Simulation summary

Compound; Symmetry; Case; Functional; Remark; Result; experiment
Fe3Pt6NiAg2; C2/m; -; EAM (force field); -; V/N 13.7 Å^3/atom; -
monoclinic yttrium niobate; P21, no. 4; -; HSE06@PBE; -; calculated energy band gap 4.57 eV; YNbO4 (C2/c): optical gap = 4.4 eV (at an unstated temperature, from Tauc plots of transmittance, on a single crystal)
monoclinic ordered Ta3.5Nb0.5CN; Pm, no. 6; -; MS2; -; density of states N(E) averaged over approximately E_F ± 0.4 eV 0.364 states/eV per atom; -
Hf4ZrSe10; C2/m; -; MACE-MPA-0+D3(BJ) (machine-learned potential); -; lowest zone-centre optic mode frequency (negative when imaginary) 49.00 cm-1; -
orthorhombic Ti2VW3N6; Imm2, no. 44; -; MACE-MPA-0 (machine-learned potential); -; "v_t (polycrystal) 3.760 km/s; Debye temperature from elastic constants 588.9 K"; -
Ta5NbN6; P-62m; (10-10) surface, 4.5 Å film; DFT-PBE; -; work function φ 4.62 eV; -
Co3NiSi8; Pmmm; neutral Co vacancy (site 1 of 2), 24-atom cell, from the pure elements; DFT-r2SCAN; doubtful: it includes the strain energy of another functional's geometry; formation energy 2.59 eV; -
trigonal InGa2SbAs2; P3m1, no. 156; neutral H interstitial, 24-atom cell; DFT-PBEsol; -; density of states N(E) averaged over approximately E_F ± 0.4 eV 0.120 states/eV per atom; -
tetragonal MgAl2; I4/mmm, no. 139; -; DFT-r2SCAN; -; density of states N(E) averaged over approximately E_F ± 0.4 eV 0.393 states/eV per atom; -
hexagonal LaRu3SiSb(11-20) surface; P-6m2, no. 187; 11.5 Å film; PET-OMat-S (machine-learned potential); -; E_surf 1.37 J m-2; -
cubic diamond (carbon); -; N substitutional, 1 in 54; SevenNet-l3i5 (machine-learned potential); -; substitution energy 0.70 eV; -
GeSi2; P-3m1; C substituting for Ge, 1 in 8; DFT-PBEsol; -; "a-axis lattice constant 3.842 Å; cell parameter along the c axis 9.350 Å; avg. dopant–NN distance (4 neighbors) 2.057 Å; relative change in volume per atom -5.116 %"; -
cubic GeNiSi(110) surface; F-43m, no. 216; 7.8 Å film; DFT (LDA); -; work function φ 4.91 eV; -
tetragonal CsOs2O6; I41/amd, no. 141; N-on-O substitution, 1 in 24; DFT-PBE; doubtful: the average over energy may be far from the value at the Fermi level itself, and can even change the other way; density of states N(E) averaged over approximately E_F ± 0.4 eV 0.533 states/eV per atom; -
α-aluminum(001) surface; -; 4.0 Å film; MEAM (force field); -; E_surf 0.85 J m-2; Al (Fm-3m): mean surface energy = 1.14 J/m² (at 23-32% of melting temperature, possibly oxidized surface, void annealing)
orthorhombic Mg6SiSn2; Immm, no. 71; -; DFT-PBEsol; -; ΔE_f -0.19 eV per atom; -